[OFR2] 4H-Ag [P63/mmc], +2% uniaxial strain along [11-20]: volume = 17 Å³/atom; vs experiment: unstrained Ag (P63/mmc): volume = 18.04 Å³/atom (diffraction)